We ran r2SCAN on C15 Fe2Zr (space group Fd-3m) ((001) plane strained biaxially by -1%) and found that its density of states within about 0.2 eV of the Fermi energy is 0.534 states/eV per atom, its DOS spin polarization near EF is -1.25 % and its highest spin magnetic moment among all atomic sites is 2.222 Bohr magnetons. Experiment gives unstrained Fe2Zr (Fd-3m) an ordered moment of 2.11 μB (single crystal, for Fe, 4.2 K, polarized and unpolarized neutron diffraction).
We ran vdW-DF-C09 on MoWPt4 (space group C2/m) (+1.6% biaxial strain in the (100) plane, other dimensions held) and found that its density of states within about 0.2 eV of the Fermi energy is 0.605 states/eV per atom.
We ran OFR2 on MnNi7 (space group Fm-3m) and found that its density of states within about 0.2 eV of the Fermi energy is 1.042 states/eV per atom, its DOS spin polarization near EF is -62.30 % and its highest spin magnetic moment among all atomic sites is 3.349 Bohr magnetons.
We ran PBEsol on the Ta-Al compound Ta5Al (space group Cmmm) and found that its density of states within about 0.2 eV of the Fermi energy is 0.937 states/eV per atom.
We ran BEEF-vdW on Pt5Ni4Co (space group P4/mmm) and found that its density of states within about 0.2 eV of the Fermi energy is 1.296 states/eV per atom, its DOS spin polarization near EF is -52.50 % and its highest spin magnetic moment among all atomic sites is 1.887 Bohr magnetons.
We ran optPBE-vdW on the Zr-Ir-Co compound Zr4Ir2Co (space group R-3m) (at 8 GPa) and found that its density of states within about 0.2 eV of the Fermi energy is 0.733 states/eV per atom, its DOS spin polarization near EF is 20.39 % and its highest spin magnetic moment among all atomic sites is 0.880 Bohr magnetons.
We ran HSE06 on GePRu2Y (space group I4mm) and found that its density of states within about 0.2 eV of the Fermi energy is 0.269 states/eV per atom.
We ran N12 on AsBi2Ga3 (space group P4/mmm) and found that its density of states within about 0.2 eV of the Fermi energy is 0.450 states/eV per atom.
When the Fe-Pd compound FePd5 (space group Cmmm) is calculated with LDA, the density of states within about 0.2 eV of the Fermi energy is 0.997 states/eV per atom, the DOS spin polarization near EF is -32.11 %, the highest spin magnetic moment among all atomic sites is 3.146 Bohr magnetons, the magnetocrystalline anisotropy energy E_MCA (positive favors an easy axis) is -0.076 meV/atom, the magnetocrystalline anisotropy energy per unit volume (positive values favor an easy axis) is -0.865 MJ/m³ and the orbital magnetic moment of the most magnetic element is 0.092 Bohr magnetons.
When the Mg-Sc-Rh-Pt compound MgScRhPt (space group F-43m) is calculated with HSE06, the density of states within about 0.2 eV of the Fermi energy is 0.338 states/eV per atom, the Fermi-surface average of vF is 4.373 10⁵ m/s, the G_Hill is 43.02 GPa, the polycrystalline Young's modulus (Hill) is 117.3 GPa, the elastic tensor component C11 is 167.4 GPa and the elastic tensor component C12 is 130.2 GPa.
When Ru5Ge (ruthenium germanide) (space group Cmmm) is calculated with optPBE-vdW, the density of states within about 0.2 eV of the Fermi energy is 1.094 states/eV per atom.
When MgCrFe2B4 (space group Pmmm) is calculated with rVV10, the density of states within about 0.2 eV of the Fermi energy is 0.396 states/eV per atom, the DOS spin polarization near EF is 2.67 % and the highest spin magnetic moment among all atomic sites is 1.139 Bohr magnetons.